First-principles data

galena (PbS) (space group Fm-3m), (001) surface, 14.9 Å film; DFT (r2SCAN); mean distance to the nearest neighbour: 2.835 Å; distance between the film's outermost nuclei: 11.75 Å; shortest distance between two atoms: 2.793 Å
scotlandite (PbSO3), neutral interstitial lithium atom, 40-atom cell; DFT (PBEsol); computed widest gap near the Fermi level: 3.242 eV; computed gap between filled and empty levels: 0.000 eV
B1 RbBr, (001) facet, 6.8 Å film; DFT (PBEsol); electron affinity: 1.53 eV
BiSb3Te6 (space group Pm), sheet, 1 layer; PBE+D3(BJ); cleavage energy: 0.45 J/m2
CdMgSTe (space group P3m1), (11-20) surface, 8.6 Å film; DFT (LDA); ionization energy: 6.03 eV
W3MoSe4Te4 (space group #156), neutral selenium-site vacancy (site 4 of 4), 36-atom cell, from the pure elements; rev-vdW-DF2; formation energy: 3.58 eV
SnCSi4 (space group P1); PET-OMAD-S (machine-learned potential); formation energy: 0.19 eV/atom
Ge2Si3 (space group #160), neutral silicon-site vacancy (site 5 of 6), 40-atom cell; DFT (PBE); mean outward shift of the defect site's first shell of neighbours: -0.153 Å; largest shift of a host atom: 0.520 Å
ZnGeBr6 (space group R3); DFT (LDA) (remark: doubtful: it includes the strain energy of another functional's geometry); formation energy: -0.88 eV/atom
InGaSbAs (space group #156), (11-20) facet, 4.4 Å film; DFT (PBEsol); electron affinity: 3.72 eV
Ti3WSi8 (space group #5), neutral titanium-site vacancy (site 2 of 2), 36-atom cell; DFT (PBEsol); density of states within about 0.4 eV of the Fermi level: 0.350 states/eV per atom
CdZnSe2 (space group P-4m2), under +3% of biaxial strain in the (001) plane; DFT (PBEsol); lattice constant a: 4.243 Å; lattice constant c: 5.693 Å
InGaSSe, 2D slab; DFT (PBEsol); lattice constant a: 3.792 Å; height between the outermost atoms: 4.991 Å
MoGeC2 (space group P3m1), (11-20) surface, 4.8 Å film; DFT (PBE); work function: 4.68 eV
IrPtGeSi (space group #11), (010) facet, 5.4 Å film; DFT (PBEsol); density of states within about 0.2 eV of the Fermi level: 0.482 states/eV per atom
double perovskite Ba2CuWO6; DFT (PBE); volume: 13.9 Å³/atom; vs measured: volume = 13.37 Å³/atom (diffraction)